Co1 Fe3 Ni2 in C2/m, biaxially strained by +1% in the (001) plane / SevenNet-0 (machine-learned potential) / volume: 11.4 Å³/atom
LiTa2O5 in Pmmn / PBE+D3(BJ) / volume: 12.2 Å³/atom
C5 Si4 Ta1 in P3m1, biaxially strained by -0.75% in the (0001) plane / GGA-PBEsol / volume: 11.0 Å³/atom
Cs4CuVF8 in I4/mcm / PBE+U / volume: 20.3 Å³/atom
Al4PAs2Sb in R3m / LDA / volume: 23.1 Å³/atom
Al1 Cs2 H6 In1 in Fm-3m / GGA-PBEsol / volume: 16.0 Å³/atom
B1 zinc monoxide / r²SCAN / volume: 9.8 Å³/atom; vs observed: ZnO (P63mc): volume = 11.80 Å³/atom (diffraction)
Ga1 O2 Rb1 in Fd-3m, biaxially strained by -1% in the (001) plane / PET-OMat-S (machine-learned potential) / volume: 18.8 Å³/atom
C2 Na2 Pd1 in P-3m1 / GGA-PBEsol / volume: 17.9 Å³/atom
zirconium disulphide in P21/c, uniaxially strained by +0.75% along [001] / GFN1-xTB (tight binding) / volume: 21.2 Å³/atom
Cd1 O4 Zn3 in Pm / GGA-PBEsol / volume: 12.9 Å³/atom
Ag1 Co1 Cu2 in Pmm2, uniaxially strained by +1.6% along [001] / GGA-PBEsol / volume: 12.6 Å³/atom
Ba2HgB2O6 in R-3m / MACE-MPA-0 (machine-learned potential) / volume: 14.7 Å³/atom
Mo1 Se4 W1 in P-6m2 / PET-MAD-S 1.6+D3(BJ) (machine-learned potential) / volume: 20.8 Å³/atom
platinum monosilicide in Pm-3m, under 12 GPa / PET-MAD-S 1.6 (machine-learned potential) / volume: 13.6 Å³/atom; vs observed: PtSi (Pnma) at ambient pressure: volume = 14.79 Å³/atom (diffraction)
cubic strontium titanium trioxide in Pm-3m, biaxially strained by +1.6% in the (110) plane / PET-OMAD-S (machine-learned potential) / volume: 12.0 Å³/atom; vs observed: unstrained SrTiO3 (Pm-3m): volume = 11.91 Å³/atom (diffraction)